Computed values

Task: estimate the DFT-PBE result for Ga2AlN3(11-20) surface in #156 (6.4-Å-thick slab).
Answer: calculated Eg^dir 1.856 eV
Experiment gives Ga2AlN3 (alloy, P63mc) a band gap of 4.09 eV (film, photoluminescence peak).